Calculations on monoclinic FeSn2W (P2_1) (+0.8% biaxial strain parallel to (010)) with PBE yield a volume of 18 Å³/atom.

Calculations on tetragonal ordered BaHf0.5Zr0.5O3 (P4/mmm) (under 4.5 GPa pressure) with MACE-MPA-0 (machine-learned potential) yield a volume of 15 Å³/atom.

Calculations on Sr3AlAs3 (Cmce) (-4.5% uniaxial strain along [100]) with r²SCAN yield a volume of 28 Å³/atom. Experimentally, unstrained Sr3AlAs3 (Cmce) has a volume of 28.48 Å³/atom (200 K, diffraction).

Calculations on monoclinic ordered Ga0.5Al0.5As (Cm) with GFN1-xTB (tight binding) yield a volume of 23 Å³/atom.

With SevenNet-l3i5 (machine-learned potential), we obtain for orthorhombic ordered Sn0.5Si0.5Ge2Pb (Amm2) (+0.75% biaxial strain parallel to (010)) a volume of 29 Å³/atom.

With PBE, we obtain for GaAl2N3 (Immm) (-1% biaxial strain in the (001) plane) a volume of 9 Å³/atom.

With SevenNet-l3i5 (machine-learned potential), we obtain for hexagonal Al2CuInO4 (P-6m2) a volume of 11 Å³/atom.

Calculations on tetragonal CNTiZr (P4/mmm) ([100] axis strained uniaxially by +1.5%) with revTPSS yield a volume of 11 Å³/atom.

With PBE, we obtain for Heusler MnNi2Si a volume of 12 Å³/atom.

Calculations on hexagonal ordered BaCuP0.5Sb0.5 (P-6m2) with PET-OMAD-S (machine-learned potential) yield a volume of 25 Å³/atom.

With PBE, we obtain for orthorhombic C4Er2Mn2Rh3 (Fmmm) a volume of 12 Å³/atom.

With PET-MAD-S 1.6 (machine-learned potential), we obtain for orthorhombic Al2CuRu (Cmmm) (-0.5% biaxial strain parallel to (100)) a volume of 13 Å³/atom.

Calculations on LiNaClBr (R3m) (-1.5% biaxial strain in the (0001) plane) with PBE yield a volume of 22 Å³/atom.

Calculations on trigonal LuO3Y (P3m1) with PBE yield a volume of 13 Å³/atom.

With PET-MAD-S 1.6 (machine-learned potential), we obtain for alpha-titanium (P6_3/mmc) (+0.5% biaxial strain parallel to (0001)) a volume of 18 Å³/atom. Experimentally, unstrained Ti (P63/mmc) has a volume of 17.66 Å³/atom (diffraction).

With PBE, we obtain for rhombohedral AgNO3 (silver nitrate) (R-3c) a volume of 14 Å³/atom. Experiment gives AgNO3 (Pbca) a volume of 12.97 Å³/atom (diffraction).

With PBEsol, we obtain for MgGeN2 (R3m) (at 10 GPa) a volume of 11 Å³/atom.

With PBE, we obtain for B1 rubidium fluoride a volume of 24 Å³/atom. As measured, it has a volume of 22.43 Å³/atom (diffraction).

Calculations on 10H-zinc sulphide (+0.8% biaxial strain parallel to (10-10)) with PBEsol yield a volume of 19 Å³/atom. Experimentally, unstrained ZnS (10-layer polytype, P63mc) has a volume of 19.76 Å³/atom (diffraction).

With optB88-vdW, we obtain for Al4NPSb2 (R3m) a volume of 23 Å³/atom.

With PET-OMat-S (machine-learned potential), we obtain for cubic Cu2O (copper(I) oxide) (Pn-3m) a volume of 13 Å³/atom. In the lab, it shows a volume of 12.97 Å³/atom (diffraction).

Calculations on tetragonal Fe (iron) (I4/mmm) with r²SCAN yield a volume of 11 Å³/atom. When Fe (Im-3m) is measured, the volume is 11.64 Å³/atom (10 K, diffraction).

With PBE, we obtain for orthorhombic Bi2O8SbTa (Immm) a volume of 15 Å³/atom.

With PBEsol, we obtain for orthorhombic ordered WGe0.5Si1.5 (Amm2) (-2.25% biaxial strain parallel to (001)) a volume of 13 Å³/atom.